Calculated properties

Crystal, Space group, System, Theory, Result, expt.
Pb2ZnSSe2, P-3m1, -, r²SCAN, average volume per atom 24.7 Å³ per atom, -
InGa3N3As, Cm, +2% biaxial strain in the (010) plane, PET-OMat-S (machine-learned potential), softest optical mode frequency at q = 0 (negative if unstable) 75.23 cm⁻¹, -
InGa5P5Sb, P3m1, -, PET-OMat-S (machine-learned potential), average volume per atom 23.2 Å³ per atom, -
triclinic Ge2Al3GaO8, P1, -, GGA-PBEsol, mean high-frequency relative permittivity 3.479; direction-averaged n(0) 1.865, -
tetragonal LuOs2Si2, I4/mmm, -, LDA, electronic DOS in a window of about ±0.4 eV centered on the Fermi energy 0.546 states/eV per atom, -
MgSc2Ir, Fm-3m, -, GGA-PBEsol, e-ph coupling constant 0.463; 300 K electron mean free path 3.297 nm, -
orthorhombic AgInSb, Ima2, -, GGA-PBEsol, bulk modulus 70 GPa, -
cubic TaIrCo4, F-43m, -, WC, electronic DOS in a window of about ±0.2 eV centered on the Fermi energy 1.636 states/eV per atom; spin polarization near the Fermi level -59.97 %; maximum local spin moment 1.352 μ_B, -
LuAsO4, I41/amd, -, LDA, average volume per atom 12.3 Å³ per atom, volume 12.53 Å³/atom (diffraction)
cubic ZnTe, F-43m, +0.75% biaxial strain in the (111) plane, PET-OMAD-S (machine-learned potential), strain energy per atom 0.992 meV/atom; mean in-plane stress (negative in compression) 0.749 GPa, -
tetragonal K2NaSbO4, I-4, -, GGA-PBEsol, bulk modulus 30 GPa, -
triclinic Ca2SiGe3O10, P-1, -, r²SCAN, mean high-frequency relative permittivity 3.451; direction-averaged n(0) 1.858, -
tetragonal La2Zn2AsSbO2, P4mm, -, GAM, formation energy from the elements -1.49 eV per atom, -
wurtzite BeO, P63mc, +2% biaxial strain in the (10-10) plane, GGA-PBEsol, strain energy per atom 7.804 meV/atom; mean in-plane stress (negative in compression) 9.221 GPa, -
tetragonal SrGa2B2N, I4/mmm, at 5 GPa, PET-OMat-S (machine-learned potential), softest optical mode frequency at q = 0 (negative if unstable) 114.6 cm⁻¹, -
rhombohedral RuNiSn4, R-3m, -, HSE06, softest optical mode frequency at q = 0 (negative if unstable) 72.22 cm⁻¹, -